DFT results

According to PBEsol, Cd$_{3}$Hg$_{2}$Te$_{5}$ (R3m, No. 160) (remark: without LO-TO splitting) has a highest Γ-point phonon frequency of 154 cm^-1. At the N12-SX level, ZrGeTe (P4/nmm, No. 129) shows a theoretical bandgap energy of 0.00 eV. In the lab, ZrGeTe (P4/nmm) shows a band gap of 0 eV (tetragonal ZrSiS-type (PbFCl-type), metallic, no gap). At the PBEsol level, Ca$_{6}$SeS$_{4}$ (C2/m, No. 12) shows a formation energy of -1.95 eV per atom. At the HSE06 level, In$_{6}$P$_{4}$SbAs (Cm, No. 8) (-3% biaxial strain in the (010) plane) shows a theoretical lowest direct band-gap energy E$_{dir}$ of 0.755 eV, a strain energy per atom of 19.61 meV/atom and a ⟨σ$_{∥}$⟩ (tension positive) of -3.849 GPa. At the revTPSS level, MgPSe (Pmn2$_{1}$, No. 31) shows a near-Fermi-level density of states (DOS, window half-width ≈ 0.2 eV) of 0.339 states/eV per atom. At the PET-OMat-S (machine-learned potential) level, In$_{3}$GaNSb$_{3}$ (Pm, No. 6) shows a formation energy of 0.11 eV per atom. According to MACE-MPA-0 (machine-learned potential), pseudowollastonite-type strontium metasilicate (+2.4% biaxial strain in the (001) plane) has a mean atomic volume of 15.9 Å³/atom. As measured, unstrained SrSiO3 (C2/c) has a volume of 14.92 Å³/atom (293 K, diffraction). At the r²SCAN level, SrZn2CdGa (I4mm) shows a ρ$_{0}$ × λ (∥ c) of 13.92 10⁻¹⁶ Ω m². According to PBEsol, Al$_{2}$CS (P$\bar{4}$m2, No. 115) has a n$_{∞}$ (orientational average) of 2.649. At the r²SCAN level, Ba2Bi2O2TeS2 (C2/m) shows a theoretical bandgap energy of 1.83 eV. At the AM05 level, Pt4Al3GaGe4 (P-43m) shows an enthalpy of mixing ΔH$_{mix}$ from the F$\bar{4}$3m end members PtAlGe and PtGaGe of 0.242 meV/atom. According to r²SCAN, In7N2P4As (R3m) has a formation energy of -0.13 eV per atom.